DFT results

formula; symmetry; system; theory; result; expt.
HfSnS4; Cm; -; r2SCAN+D3(BJ); maximum zone-centre vibrational frequency of the computational cell 360.5 1/cm; -
Ag5AuIn2; I4/mmm; -; PBEsol; K0 110 GPa; -
Ba2FeLi; R3m; -; r2SCAN; E_form 0.43 eV/atom; -
Si2TiZr; Pmn21; -; MGGAC; average DOS within approximately ±0.2 eV of the Fermi level 0.259 states/eV per atom; -
MoNV; P3m1; -; r2SCAN; V/N 11.4 A^3/atom; -
Au2BaO4; I41/a; [001] axis strained uniaxially by +2.4%; r2SCAN; V/N 15.4 A^3/atom; unstrained Au2BaO4 (I41/a): volume 15.14 Å³/atom (diffraction)
In3Al2As5; I-4m2; -; r2SCAN+D4; E_form -0.45 eV/atom; -
K2RbSe4Ta; I-42m; -; GW (G0W0 from HSE06); calculated Eg 4.16 eV; -
MgS4Sc2; R3m; -; r2SCAN; "lowest optical-branch frequency at the BZ center (negative for an imaginary mode) 66.33 1/cm; direction-averaged optical dielectric constant 5.685; mean long-wavelength refractive index 2.384"; -
Ge4S2SeTe; Cm; pressure: 2 GPa; PBEsol; "a 6.867 Å; length of lattice vector b 3.881 Å; c lattice constant 12.80 Å; mass per unit volume 5.565 g/cm3; avg. NN distance rNN 2.580 Å; smallest first-neighbour distance of sulfur 2.502 Å"; -
Na3SrCa2AsSb2; Amm2; -; HSE06; V/N 28.5 A^3/atom; -
MgVN2; R-3m; -; RPA@r2SCAN; E_form -1.02 eV/atom; -
Hf3O8Ti; C2/m; -; PBEsol; V/N 11.9 A^3/atom; -
C2GeSi7; R3m; -1% biaxial strain parallel to (0001); optB88-vdW; calculated Eg 0.00 eV; -
Al2Ga3N2P3; I-4m2; -; HSE06; calculated Eg 0.78 eV; -
ScTiPt4Al2; P4/mmm; -; PBEsol; average DOS within approximately ±0.2 eV of the Fermi level 0.573 states/eV per atom; -